Simulation summary

crystal	symmetry	system	functional	remark	result	observed
LaFeSi	P4/nmm	(100) surface, 12.1 Å film	r2SCAN	doubtful	surface energy 1.46 J m⁻²	-
Pb4SnSe4Te	R3m	-	PBE	-	computed E_g (direct) 0.166 eV	Pb4SnSe4Te (alloy, Fm-3m): band gap 0.14 eV (300 K, handbook value)
Al2Hf5C3	C2/m	cadmium substituting for aluminum, substitution level 1/6	PBE	-	cell parameter a 5.694 angstrom; unit cell dimension b 3.288 angstrom; lattice parameter c 17.25 angstrom; average of the 12 shortest interatomic distances from the doping site 3.182 angstrom; volume change per atom 0.944 %	-
ordered K2Se0.5S0.5	P4/mmm	-	PET-OMat-S+D3(BJ) (machine-learned potential)	-	atomic volume 34.8 Å3/atom	-
thortveitite (Sc2Si2O7)	C2/m	(110)-oriented surface, 5.1 Å thick film	PBEsol	-	CBM depth below vacuum 3.28 eV	-
ordered CdSe0.5Te0.5	P3m1	-	bond-order (force field)	-	atomic volume 30.7 Å3/atom	-
VGaC2	R3m	-	r2SCAN	-	computed widest gap in the density of states around E_F 0.654 eV; computed HOMO-LUMO energy gap ΔE_HL 0.654 eV	-
SnTiS2Se2	P2/m	-	PBE+D3(BJ)	-	atomic volume 21.9 Å3/atom	-
NiTeSe (11-20)	P3m1	3.7 Å thick film	PBEsol	-	ionisation energy 4.37 eV	-
Nb5Se4	I4/m	neutral antisite niobium on the selenium sublattice, niobium-rich, 27 atoms/cell	PET-OMat-S (machine-learned potential)	-	formation energy E_f 1.53 eV	-
chalcopyrite GaCuSe2 (110)	-	7.8 Å thick film	HSE06	-	CBM depth below vacuum 3.57 eV	GaCuSe2 (I-42d): electron affinity 4 eV
NbTi5	Cm	-	PBE	-	cell parameter a 10.74 angstrom; unit cell dimension b 2.844 angstrom; lattice parameter c 7.068 angstrom; mass density 5.241 g/cm^3; mean nearest-neighbour (NN) spacing 2.764 angstrom; conventional unit-cell parameter β 102.8 deg	-